Crystal & Space group & Case & Theory & Remark & Result & expt. \\
\hline
MnTiBaAs$_{2}$O & Pmmm, #47 & - & WC & - & density of states within about 0.4 eV of the Fermi level 0.541 states/eV per atom; spin polarisation near the Fermi level -5.42 %; largest spin moment on one atom 3.179 μB & - \\
InZn$_{5}$Rh$_{4}$La$_{2}$ & Cmmm, #65 & - & HSEsol & - & density of states within about 0.4 eV of the Fermi level 0.395 states/eV per atom & - \\
Pt$_{3}$Pd$_{3}$Hf$_{2}$ & Fmmm, #69 & - & MS-PBEl & - & density of states within about 0.4 eV of the Fermi level 0.187 states/eV per atom; energy of mixing from HfPd3 and HfPt3 in the Pm-3m structure -24.61 meV/atom & - \\
GaAl$_{2}$Zn$_{3}$Y$_{3}$La$_{3}$ & Imm2, #44 & - & AM05 & - & density of states within about 0.4 eV of the Fermi level 0.785 states/eV per atom & - \\
perovskite RuYO$_{3}$ & - & +2.4% isotropic strain within the (010) plane & PBEsol & - & density of states within about 0.4 eV of the Fermi level 0.591 states/eV per atom; spin polarisation near the Fermi level -28.01 %; largest spin moment on one atom 0.528 μB; energy relative to the unstrained cell 14.84 meV/atom; mean in-plane stress, positive in tension 8.608 GPa & unstrained RuYO3 (Pnma): ordered moment = 0.33 μB (for Ru, 1.7 K, neutron powder diffraction) \\
Sn$_{4}$Ag$_{4}$CaBa & Cmmm, #65 & - & vdW-DF2 & - & density of states within about 0.4 eV of the Fermi level 0.437 states/eV per atom; energy of mixing from BaAg2Sn2 and CaAg2Sn2 in the I4/mmm structure 9.829 meV/atom & - \\
MnGa4 & Im-3m & at 2 GPa & PBEsol & - & density of states within about 0.4 eV of the Fermi level 0.415 states/eV per atom; highest zone-centre vibration of the computed cell 360.3 cm⁻¹; largest spin moment on one atom 0.987 μB & MnGa4 (cubic PtHg4 type, Im-3m) at ambient pressure: ordered moment = 0.8 μB (for Mn, 1.5 K, neutron powder diffraction) \\
Zr2GaO & Cm & - & LDA & - & density of states within about 0.4 eV of the Fermi level 0.664 states/eV per atom & - \\
AlB2-type ZrB$_{2}$ & P6/mmm, #191 & - & WC & - & density of states within about 0.4 eV of the Fermi level 0.105 states/eV per atom & - \\
AgAuMg$_{2}$Sr & Fmm2, #42 & - & rVV10 & - & density of states within about 0.4 eV of the Fermi level 0.507 states/eV per atom & - \\
CrWPt2 & C2/m & - & HSE06 & - & density of states within about 0.4 eV of the Fermi level 0.484 states/eV per atom; spin polarisation near the Fermi level 14.29 %; largest spin moment on one atom 3.562 μB & - \\
ZrKTe$_{2}$ & R3m, #160 & - & PBEsol & doubtful: it relaxed to a cell whose proportions differ from the given one's by over 8% & density of states within about 0.4 eV of the Fermi level 0.483 states/eV per atom & - \\
Rh$_{5}$W$_{2}$Mo & Amm2, #38 & - & PBEsol & - & density of states within about 0.4 eV of the Fermi level 0.756 states/eV per atom; shear modulus (Hill average) 162.8 GPa; Young's modulus (Hill average) 416.2 GPa; highest zone-centre vibration of the computed cell 254.3 cm⁻¹; energy of mixing from Mo3Rh5 and W3Rh5 in the Amm2 structure -7.576 meV/atom; Poisson's ratio (Hill average) 0.278 & - \\
zinc-blende BiIn & - & - & r2SCAN & - & density of states within about 0.4 eV of the Fermi level 0.090 states/eV per atom & - \\
Ba2SrLa3Ca6 & I4mm & - & vdW-DF3-opt1 & - & density of states within about 0.4 eV of the Fermi level 1.456 states/eV per atom & - \\
ZrCo$_{2}$Si$_{2}$ & Fmmm, #69 & - & TM & - & density of states within about 0.4 eV of the Fermi level 0.522 states/eV per atom & - \\